According to DFT-PBE, Fe3Ni3AsP2 in Pm has a mass per unit volume of 7.698 g/cm^3, an average nearest-neighbor distance of 2.272 Å, an a-axis length of 5.875 Å, a b of 3.400 Å, a cell length c of 5.950 Å and a lattice parameter β (conventional cell) of 119.3 degrees. At the DFT-PBE level, Ag6BiSbSe6 in R3 shows a cell volume per atom of 25.8 A^3/atom. Measurements on SiC (R3m) find a volume of 10.36 Å³/atom (diffraction). According to r2SCAN+rVV10, SiC in P3m1 has a cell volume per atom of 11.0 A^3/atom. According to DFT-PBEsol, ordered Sn0.125Si0.375Ge0.5 in P-43m ((111) in-plane biaxial strain of -1.5%) has an a-axis length of 5.644 Å, a mass per unit volume of 4.560 g/cm^3, an average nearest-neighbor distance of 2.421 Å, a min. Ge–1NN distance of 2.401 Å and a maximum distance from Ge to its first-shell neighbors of 2.566 Å. At the PET-OMat-S+D3(BJ) (machine-learned potential) level, CsK2ScV2O8 in P-3m1 ([11-20] axis strained uniaxially by -1%) shows a cell volume per atom of 16.2 A^3/atom. At the DFT-PBEsol level, MgSiAs2O8 in Amm2 ([010] axis strained uniaxially by -1%) shows a cell volume per atom of 11.3 A^3/atom. According to DFT (LDA), TiMoSi2 in Pmmm (remark: without LO-TO splitting) has a highest optical phonon frequency at Γ of 436 cm-1. At the DFT-PBE level, InGa3AlSb5 in R3m (-2% biaxial strain in the (0001) plane) shows an ε_⊥ (normal to the (0001) plane) of 1.019 %. At the PET-OMat-S (machine-learned potential) level, CGeSi10 in Cm shows a B_0 of 91 GPa. At the PBE+D3(BJ) level, CuSnO2 in P4mm shows a near-Fermi-level density of states (DOS, window half-width ≈ 0.2 eV) of 0.407 states/eV per atom and a mean magnitude of the group velocity on the Fermi surface of 3.424 10⁵ m/s. At the PET-MAD-S 1.6 (machine-learned potential) level, HfSiC2 in Cm shows a cell volume per atom of 12.0 A^3/atom. According to optB88-vdW, ZnHgS2 in P3m1 (on the lattice of CdHgS2) has a B_0 of 32 GPa. According to DFT-PBE, ZrTaC2 in P4/mmm (sheared by +4.5% between the [001] and [110] axes) has a near-Fermi-level density of states (DOS, window half-width ≈ 0.2 eV) of 0.286 states/eV per atom, a mean magnitude of the group velocity on the Fermi surface of 7.392 10⁵ m/s, an elastic strain energy of 12.99 meV/atom and a shear stress component of 7.796 GPa. At the DFT (LDA) level, LiMgH2 in P4/mmm (at a pressure of 10 GPa) shows a near-Fermi-level density of states (DOS, window half-width ≈ 0.2 eV) of 0.203 states/eV per atom and a mean magnitude of the group velocity on the Fermi surface of 6.661 10⁵ m/s. At the DFT-PBE level, ordered InSb0.75As0.25 in P-43m shows a H_V (empirical estimate) of 2.946 GPa, a polycrystalline longitudinal sound velocity of 3.483 km/s, a shear sound speed (polycrystalline) of 1.905 km/s and a θ_D from elastic constants of 193.8 K. According to HSE06@PBE, a 2D sheet of WSeTe (both in-plane lattice constants changed by +1.2%) has a calculated direct gap E_g,dir of 1.560 eV. At the DFT (LDA) level, NbMoAl10 in R-3 shows a near-Fermi-level density of states (DOS, window half-width ≈ 0.4 eV) of 0.225 states/eV per atom. At the DFT (LDA) level, Hf2ZrTiS2Se6 in Cm shows a near-Fermi-level density of states (DOS, window half-width ≈ 0.4 eV) of 0.195 states/eV per atom. At the HSE06@PBE level, Sr3PbF8 in Cmmm shows a calculated bandgap energy of 6.55 eV. At the DFT-PBEsol level, CuNi3In2 in P-6m2 (+0.5% biaxial strain in the (0001) plane) (remark: doubtful) shows an ε_⊥ (normal to the (0001) plane) of -0.270 %. According to PBE0@PBE, ordered Sn0.5Ge0.5Si2N4 in Pm ((001) in-plane biaxial strain of -3%) has a calculated bandgap energy of 4.77 eV. According to DFT-PBE, Y4FeGa6Ge6 in Im-3m has an a-axis length of 8.621 Å. At the DFT (LDA) level, Au2Al in P63/mmc shows a near-Fermi-level density of states (DOS, window half-width ≈ 0.2 eV) of 0.229 states/eV per atom. According to DFT-r2SCAN, GeTi3O8 in P312 (-4.5% [0001] uniaxial strain, lateral dimensions fixed) has a wavenumber of the lowest-lying optical phonon at the Brillouin zone centre (negative if imaginary) of -74.39 cm-1. At the PET-OMat-S (machine-learned potential) level, Nb3Ru2Al7 in Fmmm shows a B_0 of 154 GPa. At the DFT (LDA) level, ordered WS0.5Se0.5Te in P3m1 ((0001) in-plane biaxial strain of +3%) (remark: doubtful: the gap is so narrow that the bands may be crossed or inverted) shows a calculated direct gap E_g,dir of 0.887 eV. At the DFT-PBEsol level, ordered Ta0.5Nb0.5Si in R-3m shows an enthalpy of formation of -0.17 eV/atom. According to DFT-r2SCAN, Hf4CN3 in C2/m (initial space group C2/m, form 1) has a cell volume per atom of 11.7 A^3/atom. At the PW91 level, RbTlPtI6 in F-43m shows an enthalpy of formation of -0.73 eV/atom. At the DFT-PBE level, Zn2HfSnO6 in R3 shows a B_0 of 123 GPa. At the DFT (LDA) level, HfSnS4 in P-3m1 (at a pressure of 0.5 GPa) shows an orientationally averaged effective hole mass (harmonic average) of 0.625 m₀. When NaBr (Fm-3m) is measured, a = 5.94 Å (NaCl structure, x-ray diffraction) and the density is 3.2 g/cm³ (NaCl structure). At the DFT-PBE level, NaCl-type NaBr shows an a-axis length of 6.031 Å, a mass per unit volume of 3.116 g/cm^3 and an average nearest-neighbor distance of 3.015 Å.